Simulation summary

Formula, Symmetry, Case, experiment, Method, Result
B2 ScRu, Pm-3m, -, "formation enthalpy -89 kJ/mol (give or take 0.023, by direct synthesis calorimetry)", DFT (r2SCAN), ΔEf -0.6 eV/atom
Cd1 Hg1 Se2, P3m1, -, -, DFT (PBEsol), ΔEf -0.4 eV/atom
B2 Pd1 W2, Immm, -, -, DFT (PBEsol), electron-phonon resistivity at 300 K 30 uOhm cm
strontium monosilicide, Cmcm, -, -, DFT (PBEsol), density of states within about 0.2 eV of the Fermi energy 0.398 states/eV per atom; GH 33.05 GPa; Young's modulus (Voigt–Reuss–Hill average) 80.41 GPa; isotropic Poisson ratio (VRH) 0.216; polycrystalline longitudinal sound velocity 5.047 km/s; transverse elastic wave velocity in the polycrystal 3.036 km/s
aluminum arsenide, -, -, "shear modulus 44 GPa, Young's modulus 116 GPa, C11 120 GPa, C12 57.5 GPa (zincblende)", DFT (PBEsol), directionally averaged hole effective mass (harmonic mean) 0.232 m₀; GH 39.70 GPa; Young's modulus (Voigt–Reuss–Hill average) 100.6 GPa; elastic tensor component C11 107.7 GPa; elastic tensor component C12 54.16 GPa
β-lithium antimonide, -, -0.8% biaxial strain parallel to (001), -, DFT-LDA, CBM effective mass 0.38 m₀
beryllium, P6₃/mmc, +0.75% biaxial strain parallel to (10-10), -, DFT (PBEsol), density of states within about 0.2 eV of the Fermi energy 0.060 states/eV per atom; directionally averaged bare plasma frequency 5.532 eV; directionally averaged resistivity–mean free path product 20.18 10⁻¹⁶ Ω m²; elastic strain energy 0.904 meV per atom; direction-averaged in-plane stress σip (positive for tension) 2.473 GPa
Ag1 Cu2 Ru1, P3m1, -, -, PET-OMAD-S (machine-learned potential), elastic tensor component C44 46.06 GPa; isotropic Poisson ratio (VRH) 0.365; polycrystalline longitudinal sound velocity 4.814 km/s; transverse elastic wave velocity in the polycrystal 2.222 km/s; Debye temperature (elastic) 314.2 K
Fe3Ag, Pm-3m, -, -, DFT (PBEsol), magnetic moment per atom 1.9 μB/atom
MgGeN2, P3m1, +1.5% biaxial strain in the (0001) plane, -, PBE+D3, elastic strain energy 4.897 meV per atom; direction-averaged in-plane stress σip (positive for tension) 4.252 GPa
rocksalt niobium carbide, -, +3% biaxial strain parallel to (001), -, DFT (PBEsol), ρ0λ within the basal plane 7.384 10⁻¹⁶ Ω m²; ρ0λ along c 7.048 10⁻¹⁶ Ω m²; elastic strain energy 44.84 meV per atom; direction-averaged in-plane stress σip (positive for tension) 20.05 GPa
scheelite-type NaO₄I, -, -, volume 14.18 Å³/atom (diffraction), LAK, atomic volume 14 Å^3/atom